Calculated properties

Within PET-OMat-S (machine-learned potential), chalcopyrite CdGeP2 (I-42d) (-1.5% uniaxial strain along [001]) (remark: without LO-TO splitting) is found to have a highest phonon wavenumber at q = 0 (without LO–TO splitting) of 368 cm-1. In3Al2As5 (R3m) was studied in r2SCAN (remark: without LO-TO splitting), where its highest phonon wavenumber at q = 0 (without LO–TO splitting) equals 367 cm-1. Within r2SCAN, SrPdP (I41md) (-1.5% uniaxial strain along [100], other dimensions held) (remark: without LO-TO splitting) is found to have a highest phonon wavenumber at q = 0 (without LO–TO splitting) of 312 cm-1. Within HSE06, rock salt indium phosphide (-2.25% uniaxial strain along [111]) (remark: without LO-TO splitting) is found to have a highest phonon wavenumber at q = 0 (without LO–TO splitting) of 158 cm-1. Measurements on unstrained InP (zincblende, F-43m) find a highest zone-centre phonon of 308.2 cm⁻¹ (4.2 K, quoted from earlier work). Bi2SnAu3 (I4/mmm) was studied in HSE12s (remark: without LO-TO splitting), where its highest phonon wavenumber at q = 0 (without LO–TO splitting) equals 117 cm-1. Within PBEsol, magnesium orthovanadate (Mg3V2O8) (Cmce) (+1% biaxial strain in the (001) plane) (remark: without LO-TO splitting) is found to have a highest phonon wavenumber at q = 0 (without LO–TO splitting) of 903 cm-1. Within r²SCAN+D3(BJ), Zr2SSeTe2 (P3m1) (+1.6% uniaxial strain along [11-20], other dimensions held) (remark: without LO-TO splitting) is found to have a highest phonon wavenumber at q = 0 (without LO–TO splitting) of 307 cm-1. Within rVV10, Mo2STe3 (P-3m1) (-3% biaxial strain in the (0001) plane, other dimensions held) (remark: without LO-TO splitting) is found to have a highest phonon wavenumber at q = 0 (without LO–TO splitting) of 393 cm-1. Within r²SCAN+D3(BJ), ReWS3Te (P3m1) (remark: without LO-TO splitting) is found to have a highest phonon wavenumber at q = 0 (without LO–TO splitting) of 433 cm-1. Al6Zn2Au (P-62m) was studied in HISS (remark: without LO-TO splitting), where its highest phonon wavenumber at q = 0 (without LO–TO splitting) equals 307 cm-1. TiSe3 (P21/m) (+3.6% shear strain between [010] and [100]) was studied in LDA (remark: without LO-TO splitting), where its highest phonon wavenumber at q = 0 (without LO–TO splitting) equals 320 cm-1. Within r2SCAN, SnTiTe4 (P222_1) (remark: without LO-TO splitting) is found to have a highest phonon wavenumber at q = 0 (without LO–TO splitting) of 275 cm-1. SiGe (P6_3mc) was studied in r2SCAN (remark: without LO-TO splitting), where its highest phonon wavenumber at q = 0 (without LO–TO splitting) equals 416 cm-1. As measured, Si0.5Ge0.5 (diamond-type random alloy, Fd-3m) has a highest zone-centre phonon of 490 cm⁻¹ (film, 300 K, Raman scattering). Within PBEsol, LuYCsF7 (Amm2) (remark: without LO-TO splitting) is found to have a highest phonon wavenumber at q = 0 (without LO–TO splitting) of 490 cm-1. Within PBEsol, PdLaGe2Si (I4mm) (remark: without LO-TO splitting) is found to have a highest phonon wavenumber at q = 0 (without LO–TO splitting) of 347 cm-1. Within MACE-MPA-0 (machine-learned potential), Mo7Ta (Im-3m) (remark: without LO-TO splitting) is found to have a highest phonon wavenumber at q = 0 (without LO–TO splitting) of 237 cm-1. ZnPdLaGe2 (I-4m2) was studied in PBEsol (remark: without LO-TO splitting), where its highest phonon wavenumber at q = 0 (without LO–TO splitting) equals 239 cm-1. Within MACE-MPA-0 (machine-learned potential), AgCu5Sn2 (Amm2) (remark: without LO-TO splitting) is found to have a highest phonon wavenumber at q = 0 (without LO–TO splitting) of 180 cm-1. Within r2SCAN, SrBa2NSb (P4/mmm) (remark: without LO-TO splitting) is found to have a highest phonon wavenumber at q = 0 (without LO–TO splitting) of 137 cm-1. Within r2SCAN, CsO3 (P21) (on the lattice of RbO3) (remark: without LO-TO splitting) is found to have a highest phonon wavenumber at q = 0 (without LO–TO splitting) of 1088 cm-1. Within r2SCAN, InScN2 (R-3m) (at 15 GPa) (remark: without LO-TO splitting) is found to have a highest phonon wavenumber at q = 0 (without LO–TO splitting) of 650 cm-1. NbSn2Te2 (I4/mmm) was studied in optB88-vdW (remark: without LO-TO splitting), where its highest phonon wavenumber at q = 0 (without LO–TO splitting) equals 150 cm-1. zinc germanate (Zn2GeO4) (Cmmm) was studied in rigid-ion Morse (force field) (remark: without LO-TO splitting), where its highest phonon wavenumber at q = 0 (without LO–TO splitting) equals 845 cm-1. Experimentally, Zn2GeO4 (R-3) has a highest zone-centre phonon of 802 cm⁻¹ (micro-Raman). Within rVV10, Ga2Fe2S5 (P-3m1) (+2.4% uniaxial strain along [11-20]) (remark: not the ground state; without LO-TO splitting) is found to have a highest phonon wavenumber at q = 0 (without LO–TO splitting) of 374 cm-1. CaYSeS (R3m) (+1.2% shear strain between [0001] and [1-100]) was studied in MACE-MPA-0 (machine-learned potential) (remark: without LO-TO splitting), where its highest phonon wavenumber at q = 0 (without LO–TO splitting) equals 246 cm-1. SbAuNiSn (P3m1) was studied in HSE06 (remark: without LO-TO splitting), where its highest phonon wavenumber at q = 0 (without LO–TO splitting) equals 214 cm-1. Within AM05, RhLiNa2H6 (P-3m1) (+1.6% biaxial strain in the (0001) plane, other dimensions held) (remark: without LO-TO splitting) is found to have a highest phonon wavenumber at q = 0 (without LO–TO splitting) of 1895 cm-1. silicon carbide (SiC) (P-6m2) (+1% uniaxial strain along [11-20]) was studied in rev-vdW-DF2 (remark: without LO-TO splitting), where its highest phonon wavenumber at q = 0 (without LO–TO splitting) equals 987 cm-1. In the lab, unstrained SiC (3C (zinc blende), F-43m) shows a highest zone-centre phonon of 797.5 cm⁻¹ (292 K, FTIR reflectance). Ba2ScAuO4 (P4/mmm) (on the lattice of Ba2ScAgO4) was studied in r2SCAN (remark: without LO-TO splitting), where its highest phonon wavenumber at q = 0 (without LO–TO splitting) equals 655 cm-1. Co2CaSiSb (I4mm) was studied in r2SCAN (remark: without LO-TO splitting), where its highest phonon wavenumber at q = 0 (without LO–TO splitting) equals 388 cm-1. Within PBEsol, SnHgCu2S4 (I-42m) (+2% uniaxial strain along [110]) (remark: without LO-TO splitting) is found to have a highest phonon wavenumber at q = 0 (without LO–TO splitting) of 334 cm-1. Within r2SCAN, AgCuIn2Te4 (I-42m) (-2% biaxial strain in the (001) plane) (remark: without LO-TO splitting) is found to have a highest phonon wavenumber at q = 0 (without LO–TO splitting) of 181 cm-1.